LDA run on orthorhombic ZrTi2N3(001) surface (Immm), film thickness 9.3 Å (remark: doubtful: it includes the strain energy of another functional's geometry) finished: γ_surf = 3.15 J/m^2
PBEsol run on trigonal MnFe2 (P-3m1) finished: magnetic moment per atom = 1.67 Bohr magnetons per atom
PET-MAD-S 1.6 (machine-learned potential) run on orthorhombic platinum monosilicide(100) surface (Pnma), film thickness 11.1 Å finished: γ_surf = 1.48 J/m^2
HSE06 run on BaZrPCl, 2D slab (remark: doubtful) finished: electron affinity = 3.18 eV
PBE run on Ga3As2Sb (P3m1), (11-20) surface, 4.1 Å film finished: electron affinity = 3.75 eV
PBE run on cubic MoNiSi(110) surface (F-43m), film thickness 7.9 Å finished: DOS within ~0.2 eV of E_F = 1.061 states/eV per atom, spin polarization around the Fermi energy = 36.37 %, maximum site-projected spin moment = 0.591 μB
r²SCAN+D4+SOC run on Ba2SrSi6 (C2/m), (010) surface, 8.0 Å film finished: DOS within ~0.2 eV of E_F = 0.288 states/eV per atom
LDA run on hexagonal MgPb2 (P-6m2) (remark: doubtful) finished: DOS within ~0.4 eV of E_F = 0.377 states/eV per atom
PBEsol run on orthorhombic zirconium(IV) selenide(100) surface (Pca2_1), film thickness 6.7 Å finished: electron affinity = 3.39 eV; vs measured: ZrSe2 (P-3m1): electron affinity = 5.02 eV ((001) face, photoemission threshold minus known band gap)
LDA run on c-elemental silicon(111) surface, 15.7-Å-thick slab passivated with hydrogen finished: electron affinity = 3.82 eV
PET-OMAD-S (machine-learned potential) run on SnSi2 (I-4m2) finished: cell volume per atom = 24.4 Å^3/atom
MS2 run on ZrPt2Se2S4, sheet (remark: doubtful: it includes the strain energy of another functional's geometry) finished: ΔE_mix vs. isostructural 2D Zr3Se2S4 and 2D Pt3Se2S4 = 54.47 meV per atom
PBE0@PBE run on rhombohedral NaLaOSe (R3m) finished: calculated VBM–CBM gap = 3.72 eV
PBEsol run on TaWSi4 (Cmmm) finished: DOS within ~0.2 eV of E_F = 0.237 states/eV per atom
RPBE run on stishovite (silicon(IV) oxide) (P4_2/mnm), (100) facet, film thickness 4.2 Å finished: ionisation energy = 8.81 eV; vs measured: SiO2 (amorphous): ionisation energy = 9.4 eV
LDA run on GaAl5As6 (C2/m), (100) surface, 20.0 Å film finished: work function Φ = 4.84 eV
MACE-MPA-0+D3(BJ) (machine-learned potential) run on orthorhombic MgSn3O4 (Pmm2), 2D slab, 1 monolayer finished: ΔH_f = -1.58 eV per atom
PBEsol run on Cu3Au-type Cu3Pt, Ag_Cu, substitution level 1/24 finished: substitutional energy = 0.54 eV
PBE+D3 run on triclinic Mg10ZnCdO12 (P-1) finished: conduction-band effective mass = 0.31 m₀
PBEsol run on orthorhombic Cu2ClBr (Pmc2_1) finished: harmonic mean of the directional hole effective masses = 0.598 m₀, isotropic shear modulus μ (Hill approximation) = 11.86 GPa, Young's modulus E in the Hill approximation = 33.31 GPa
PBE run on distorted antiperovskite Ca3NAs(001) surface, film thickness 6.7 Å finished: electron affinity = 0.44 eV
PET-OMat-S (machine-learned potential) run on trigonal CV2(11-20) surface (P-3m1), film thickness 7.2 Å finished: γ_surf = 3.36 J/m^2
PBEsol run on tetragonal divanadium nitride(110) surface (I4_1/amd), film thickness 7.0 Å finished: γ_surf = 3.11 J/m^2
LDA run on trigonal ScAgSn (P31m) finished: DOS within ~0.4 eV of E_F = 0.322 states/eV per atom